Q: What does PBE+D3(BJ) give for 1T-PtSe2 [P-3m1, trigonal] (under biaxial strain of -1% in the (0001) plane)?
A: The strain normal to the (0001) plane is 1.422 %.

Task: estimate the DFT (PBE) result for BaNaAgSnSe4 [C2] (at 2 GPa) (remark: without LO-TO splitting).
Answer: top optical phonon 231 cm⁻¹

Q: What does PET-OMAD-S (machine-learned potential) give for AuCuSn2 [P-3m1] (-2.4% uniaxial strain along [0001])?
A: The volume is 20.1 Å³ per atom.

Q: What does SevenNet-0 (machine-learned potential) give for tetragonal hafnium niobium titanium oxide (Hf2NbTiO8) [P-42m, tetragonal] (under biaxial strain of -0.75% in the (001) plane)?
A: The volume is 10.8 Å³ per atom.

Task: estimate the DFT (PBE) result for ScCu2InO4 [P-3m1].
Answer: mean electron mass 0.48 electron masses

Q: What does DFT (r2SCAN) give for tetragonal GeBi2S2Te2 [I-4m2, tetragonal] (at 4 GPa)?
A: The change in volume is -6.697 %.

Q: What does RPBE give for ScGa2Al3N6 [P3m1]?
A: The mean electron mass is 1.02 electron masses.

Task: estimate the CHGNet 0.3.0 (machine-learned potential) result for E-phase TiNiSi (under biaxial strain of -1.5% in the (001) plane).
Answer: energy relative to the unstrained cell 2.513 meV/atom and mean in-plane stress, positive in tension -1.897 GPa

Task: estimate the RPBE result for hexagonal ordered Na0.5Li0.5S [P63/mmc, hexagonal] (+0.8% uniaxial strain parallel to [1-100]) (remark: doubtful: the differences between the cells may be largely numerical noise or rounding).
Answer: mean electron mass 0.44 electron masses

Q: What does WC give for a freestanding sheet of HfTiSe3Te (remark: doubtful)?
A: The work function is 5.06 eV.

Q: What does DFT (PBE) give for cubic ordered Sn0.125Si0.875 [P-43m, cubic] (under biaxial strain of -0.5% in the (001) plane) (remark: without LO-TO splitting)?
A: The top optical phonon is 475 cm⁻¹.

Task: estimate the PET-MAD-S 1.6 (machine-learned potential) result for InAlAsP [Pmm2].
Answer: volume 24.2 Å³ per atom

Q: What does DFT (r2SCAN) give for tetragonal NbAu intermetallic [P4/nmm, tetragonal]?
A: The density of states within about 0.2 eV of the Fermi level is 0.606 states/eV per atom.

Task: estimate the DFT (PBEsol) result for Zr5HfN6 [Pmmm].
Answer: energy of formation -1.97 eV per atom

Q: What does DFT (r2SCAN) give for monoclinic sodium bismuth titanium oxide (NaBiTi2O6) [C2/m, monoclinic] (under biaxial strain of -1% in the (100) plane)?
A: The lattice constant a is 10.87 Å, the lattice constant b is 5.370 Å, the lattice constant c is 5.568 Å, the density is 4.656 g/cm³, the mean distance to the nearest neighbour is 1.935 Å and the shortest distance from Bi to its first shell of neighbours is 2.300 Å.
When unstrained Na0.5Bi0.5TiO3 (alloy, rhombohedral perovskite, R3c) is measured, the density is 6.01 g/cm³ (ceramic, X-ray density, powder XRD Rietveld).

Q: What does SevenNet-0 (machine-learned potential) give for rhombohedral AuGaSeTe [R3m, rhombohedral]?
A: The lowest optical phonon at the zone centre (negative if imaginary) is 32.19 cm⁻¹.

Task: estimate the LAK result for tetragonal ordered Sc0.6Al0.4N [I4/mmm, tetragonal] (remark: doubtful: it includes the strain energy of another functional's geometry).
Answer: energy of formation -1.70 eV per atom

Q: What does DFT (PBEsol) give for monoclinic yttrium scandium indium nitride (Y4Sc3InN8) [P2/m, monoclinic] (+1% uniaxial strain parallel to [001]) (remark: doubtful)?
A: The mean electron mass is 0.23 electron masses.

Q: What does DFT (LDA) give for VSnS3Se [P21/m]?
A: The density of states within about 0.4 eV of the Fermi level is 0.594 states/eV per atom, the spin polarisation near the Fermi level is 38.41 % and the largest spin moment on one atom is 0.924 μB.

Task: estimate the DFT (r2SCAN) result for trigonal hafnium zirconium nitride (HfZr2N3) [P-3m1, trigonal] (+0.5% uniaxial strain parallel to [11-20]).
Answer: volume 11.9 Å³ per atom

Q: What does DFT (PBE) give for YNbO4 [Cmmm] (at 5 GPa)?
A: The volume is 13.1 Å³ per atom.
In the lab, YNbO4 (C2/c) at ambient pressure shows a volume of 12.36 Å³/atom (diffraction).

Task: estimate the DFT (LDA) result for trigonal TiSn2SSe5 [P3m1, trigonal] (remark: without LO-TO splitting).
Answer: top optical phonon 323 cm⁻¹

Task: estimate the GFN1-xTB (tight binding) result for GaAl5P3As3 [P3m1].
Answer: elastic constant C44 26.82 GPa, Poisson's ratio (Hill average) 0.285, Vickers hardness (empirical estimate) 5.040 GPa, longitudinal speed of sound in a polycrystal 5.788 km/s, transverse speed of sound in a polycrystal 3.172 km/s and elastic Debye temperature 377.0 K

Q: What does DFT (r2SCAN) give for hexagonal IrRhCu6 intermetallic [P-6m2, hexagonal]?
A: The lattice constant a is 5.183 Å, the lattice constant c is 4.194 Å, the density is 11.51 g/cm³ and the mean distance to the nearest neighbour is 2.565 Å.

Task: estimate the SevenNet-l3i5 (machine-learned potential) result for cubic perovskite MgTiO3.
Answer: energy of formation -2.51 eV per atom
In experiments on MgTiO3 (R-3), the formation enthalpy is -1570 kJ/mol (298 K, Kubaschewski's thermochemical tables).

Task: estimate the DFT (PBEsol) result for cubic V2WTi intermetallic [Fm-3m, cubic].
Answer: density of states within about 0.2 eV of the Fermi level 1.674 states/eV per atom, mean Fermi velocity 3.784 10⁵ m/s, shear modulus (Hill average) 56.05 GPa, Young's modulus (Hill average) 154.0 GPa, elastic constant C11 294.8 GPa and elastic constant C12 156.4 GPa

Q: What does revTPSS give for rhombohedral ordered Sn0.5Ge0.5 [R-3m, rhombohedral] (under biaxial strain of +3% in the (0001) plane)?
A: The density of states within about 0.2 eV of the Fermi level is 0.191 states/eV per atom, the mean Fermi velocity is 4.843 10⁵ m/s, the energy relative to the unstrained cell is 13.84 meV/atom and the mean in-plane stress, positive in tension is 2.379 GPa.

Task: estimate the TPSS result for cubic RbGeI3.
Answer: hole mass (harmonic mean over directions) 0.059 m_e

Task: estimate the DFT (PBE) result for trigonal tin hafnium germanide (Sn4HfGe3) [P3m1, trigonal].
Answer: density 5.770 g/cm³, mean distance to the nearest neighbour 2.691 Å, lattice constant a 4.414 Å, lattice constant c 14.86 Å and mean distance from the Hf site to its 4 nearest neighbours 2.793 Å

Task: estimate the PET-OMat-S (machine-learned potential) result for Pt3IrSi4 [Pm].
Answer: shear modulus (Hill average) 78.24 GPa and Young's modulus (Hill average) 206.0 GPa

Task: estimate the DFT (PBEsol) result for In2BP2As [P3m1].
Answer: bulk modulus 72 GPa

Task: estimate the PET-MAD-S 1.6 (machine-learned potential) result for sodalite-type Ca4Al6O13 (under biaxial strain of -3% in the (001) plane).
Answer: energy relative to the unstrained cell 11.17 meV/atom and mean in-plane stress, positive in tension -4.075 GPa